1. Ba1 Se2 Zn1 (P3m1), at 0.5 GPa: PET-MAD-S 1.6 (machine-learned potential) mean atomic volume 33.2 Å³ per atom
2. Cd1 Se1 Sn1 Te1 (P3m1): GGA-PBE mean atomic volume 34.9 Å³ per atom
3. B1 zinc(II) oxide: MACE-MPA-0 (machine-learned potential) K$_{0}$ 183 GPa [observed: bulk modulus 194 GPa (powder, 300 K, high-pressure X-ray diffraction)]
4. silicon dioxide (Pna2$_{1}$): HSE calculated E$_{g}$^dir 7.513 eV [observed: SiO2 (P42/mnm): optical gap 8.75 eV (single crystal, 290 K, optical absorption threshold)]
5. Al1 As2 Ga4 P3 (Cm): GFN1-xTB (tight binding) mean atomic volume 22.7 Å³ per atom
6. C6 Hf1 Nb2 Ta2 Ti1 (P3m1), +1.2% uniaxial strain parallel to [0001]: GGA-PBEsol cell length a 3.138 angstrom, unit cell dimension c 15.57 angstrom, theoretical density 10.58 g/cm^3, mean distance to the closest neighbouring atom 2.218 angstrom, minimum first-shell distance around Nb 2.228 angstrom, distance from Nb to its farthest first-shell neighbor 2.237 angstrom
7. Al1 In1 N2 (C2/m): r²SCAN mean atomic volume 10.7 Å³ per atom
8. Al5 Mo1 (P6$_{3}$22): TPSS DOS within ~0.4 eV of E$_{F}$ 0.199 states/eV per atom
9. Au3 Ni3 Sn2 (R$\bar{3}$m), (10$\bar{1}$0)-plane biaxial strain: +3%, cell clamped out of plane: MACE-MPA-0 (machine-learned potential) E(ε) − E(0) 19.51 meV/atom, avg. in-plane stress (+ = tension) 5.676 GPa
10. B2 ScPt: optB86b-vdW calculated bandgap energy 0.00 eV [observed: band gap 0 eV (CsCl type, a metal, no gap)]
11. Bi2 Ge1 Sn1 Te5 (R3m), sheared by +1.5% between the [1$\bar{1}$00] and [0001] axes: optB88-vdW (remark: doubtful: the k-points may have missed a band edge, or a crossing of bands) calculated bandgap energy 0.35 eV
12. Fe2 Ni1 (P$\bar{3}$m1), (0001)-plane biaxial strain: -3.6%, cell clamped out of plane: GGA-PBE DOS within ~0.2 eV of E$_{F}$ 1.279 states/eV per atom, average Fermi velocity 2.731 10⁵ m/s, spin polarisation of the electronic states near the Fermi level -38.45 %, maximum atom-resolved spin moment 2.362 Bohr magnetons, E(ε) − E(0) 47.23 meV/atom, avg. in-plane stress (+ = tension) -19.13 GPa
13. TlMnO2F2 (C2/c): PBE+U maximum atom-resolved spin moment 3.900 Bohr magnetons
14. Cl2 Fe1 N2 V1 (P$\bar{6}$m2), -1% uniaxial strain parallel to [1$\bar{1}$00]: rev-vdW-DF2 cell length a 3.152 angstrom, unit cell dimension c 10.55 angstrom, theoretical density 3.736 g/cm^3, mean distance to the closest neighbouring atom 2.042 angstrom, minimum first-shell distance around Fe 2.409 angstrom, distance from Fe to its farthest first-shell neighbor 2.415 angstrom
15. Mo1 Os1 Se2 Te2 (P2/m): GGA-PBE formation energy -0.07 eV per atom
16. As3 In5 Sb2 (C2): GGA-PBE mean atomic volume 32.2 Å³ per atom
17. B2 RuGa (Pm-3m): GGA-PBEsol elastic constant C$_{44}$ 124.7 GPa, intraband plasma frequency ω$_{p}$ (isotropic average) 7.542 eV, product of resistivity and electron mean free path, averaged over directions 5.688 10⁻¹⁶ Ω m², VRH Poisson's ratio 0.304, speed of sound (longitudinal, polycrystalline) 5.870 km s⁻¹, v$_{t}$ (polycrystal) 3.117 km s⁻¹
18. ScSbSe2Te (R3m): MACE-MPA-0+D3(BJ) (machine-learned potential) mean atomic volume 26.6 Å³ per atom
19. Nb1 S1 Se1 (P3m1): HSE03 calculated bandgap energy 0.00 eV
20. tetrairon nitride (R$\bar{3}$m): GGA-PBEsol theoretical density 8.107 g/cm^3, mean distance to the closest neighbouring atom 2.127 angstrom, cell length a 2.615 angstrom, unit cell dimension c 24.63 angstrom, min. NN distance for Fe 1.900 angstrom [observed: Fe4N (E2_1 cubic, Pm-3m): density 7212 kg/m³]
21. Cl3 Cu1 Li2 (P$\bar{3}$m1): GGA-PBE calculated bandgap energy 2.41 eV
22. Al1 In1 Sb2 (P$\bar{4}$m2): BLYP formation energy -0.30 eV per atom
23. Hf1 N1 Nb1 O3 (P2$_{1}$), (001)-plane biaxial strain: -0.5%: r²SCAN cell length a 5.020 angstrom, lattice parameter b 5.054 angstrom, unit cell dimension c 5.300 angstrom, theoretical density 8.336 g/cm^3, mean distance to the closest neighbouring atom 2.006 angstrom, minimum first-shell distance around Nb 1.933 angstrom
24. As1 Ga1 N1 Sb1 (R3m): DFT-LDA mean atomic volume 19.0 Å³ per atom
25. N7 Nb2 Ti5 (C2/m), C2/m ordered phase, 38% dissimilar pairs: PET-OMat-S (machine-learned potential) formation energy -1.54 eV per atom
26. Al2 Ga3 In1 N6 (P3m1): PET-OMAD-S (machine-learned potential) K$_{0}$ 173 GPa
27. Bi2 Sn1 Te4 (I$\bar{4}$m2), -0.5% uniaxial strain parallel to [001]: rev-vdW-DF2 mean atomic volume 36.4 Å³ per atom
28. GaB3N3P (Pmm2): PBE+D3(BJ) cell length a 2.807 angstrom, lattice parameter b 6.675 angstrom, unit cell dimension c 5.043 angstrom, theoretical density 3.078 g/cm^3, mean distance to the closest neighbouring atom 1.553 angstrom
29. Ti4HfCN4 (R3m): DFT-LDA formation energy -1.94 eV per atom
30. Hg2 S3 Si2 Te3 (C2/m): rev-vdW-DF2 average Hg-site bond length (6 nearest neighbors) 2.955 angstrom
31. In3NAs2 (P3m1): r²SCAN DOS within ~0.2 eV of E$_{F}$ 0.106 states/eV per atom
32. tetragonal iron(II) telluride: rVV10 (remark: doubtful: the cells may be in different spin or electronic states, so their differences needn't come from the stated change) theoretical density 6.820 g/cm^3, mean distance to the closest neighbouring atom 2.597 angstrom, cell length a 3.660 angstrom, unit cell dimension c 6.667 angstrom, average Te-site bond length (4 nearest neighbors) 2.606 angstrom [observed: density 6.8 g/cm³ (tetragonal, 298 K), a = 3.829, c = 6.288 Å (C38)]